formula & symmetry & case & method & remark & result & expt. \\
\hline
orthorhombic TaNbN2 & Pmma & - & SevenNet-l3i5 (machine-learned potential) & - & lowest q = 0 optical phonon frequency ν_opt (minus sign if imaginary) 109.3 1/cm & - \\
CaZrO2I2 & P4mm & at 0.5 GPa & DFT (LDA) & - & CBM effective mass 0.69 m₀ & - \\
In2GaYN4 & Pm & - & DFT (r2SCAN) & - & ⟨d⟩ from the Y site to its 4 NNs 2.252 Å & - \\
Tl4O3 & - & sheet, -1% biaxial strain in its plane & DFT-PBEsol & - & ionization potential 4.49 eV & - \\
cubic LaAlO3 & Pm-3m & - & AM05 & doubtful: it includes the strain energy of another functional's geometry & total-energy difference E − E_I4/mcm 5.75 meV per atom & - \\
reidite (ZrSiO4) & - & under biaxial strain of -2% in the (100) plane & WC & - & calculated direct gap Eg,dir 4.256 eV & - \\
cubic LaPd3B & Pm-3m & 4 GPa & DFT-PBE & - & volume per atom 16.7 Å3/atom & LaPd3B (Pm-3m) at ambient pressure: volume 15.13 Å³/atom (diffraction) \\
ZnHgSSe & Pmm2 & - & DFT-PBEsol & - & volume per atom 23.8 Å3/atom & - \\
Sn4SeTe3 & P4/mmm & -3% biaxial strain in the (001) plane & DFT-PBEsol & - & volume per atom 28.2 Å3/atom & - \\
orthorhombic Pb2SnTiO6 & Amm2 & - & AM05 & - & CBM effective mass 0.37 m₀ & - \\
MgAu2Al & P63/mmc & -1% uniaxial strain along [0001] & EAM (force field) & - & strain energy Es 0.689 meV per atom; tension-positive uniaxial stress -1.169 GPa & - \\
beta-GaSe & P63/mmc & under biaxial strain of +1% in the (0001) plane & DFT (LDA) & - & strain energy Es 1.707 meV per atom; average in-plane stress (tensile positive) 1.194 GPa & - \\